Calculated properties

Compound	Symmetry	Functional	Result	expt.
PbEuZr2O6	Imm2	DFT (r2SCAN)	volume 14.0 Å³ per atom	-
GeSiH6Br2	P-1	r2SCAN+D4	volume 17.4 Å³ per atom	-
LiMgCr2O7	P1	r2SCAN+U	calculated minimum direct energy gap 0.85 eV	-
lithium vanadyl silicate	P4/nmm	DFT (r2SCAN)	E_f -2.73 eV atom⁻¹	-
Ca2PbIrO6	P21	hybrid DFT (HSE06)	site magnetic moment (max.) 1.16 μ_B; magnetic polarization J 0.00 T; energy of the lowest non-ferromagnetic order relative to the ferromagnetic state -64 meV per magnetic atom	-
Mg3SeO6	R3	DFT (r2SCAN)	volume 9.8 Å³ per atom	-
GdInCl6	R-3	DFT (r2SCAN)	shear modulus 16 GPa; modulus of elasticity 39 GPa	-
Li3VO4	P-43m	DFT (r2SCAN)	calculated bandgap energy 4.28 eV	Li3VO4 (Pmn21): optical gap = 3.87 eV (single crystal, UV-visible transmission edge)
Sr4MnO5	P21/m	DFT (r2SCAN)	E_f -2.72 eV atom⁻¹	-
NbVF6	Fm-3m	r2SCAN+U	net magnetization 0.00 μB/atom	-
AgGaI4	P-42c	DFT (r2SCAN)	crystal density 4.53 g cm⁻³; energy relative to competing phases -32 meV atom⁻¹; E_coh 2.31 eV atom⁻¹	-
ScBe2CN	P3m1	hybrid DFT (HSE06)	calculated bandgap energy 1.34 eV	-
KMn2HS2	P4/mmm	DFT (r2SCAN)	degree of spin polarisation of a current flowing in the best direction 0.0 %; max. AM spin splitting 0.00 eV; mean altermagnetic band splitting 0.000 eV; energy of the lowest non-altermagnetic order relative to the lowest altermagnetic order -0.4 meV per magnetic atom	-
LaBe2N2	I4/mcm	DFT (r2SCAN)	net magnetization 0.00 μB/atom	-
Mn2S3O12	P212121	a learned potential, Reuss's bound at 300 K, on a structure that the potential relaxed and DFT didn't	Reuss bulk modulus at 300 K from a machine-learning interatomic potential 43.5 GPa	-
CsBa2Ta3O10	Amm2	DFT (r2SCAN)	volume 14.7 Å³ per atom	-